Q: What does DFT-r2SCAN give for the (011) surface of Sc6TeSe2 [P21/c]?
A: The E_vac − E_F is 3.8 eV.

Task: estimate the r2SCAN+rVV10 result for Cd₂PCl₂ [P2₁/c, monoclinic].
Answer: cell volume per atom 24 Å^3/atom
When it is measured, the volume is 23.90 Å³/atom (diffraction).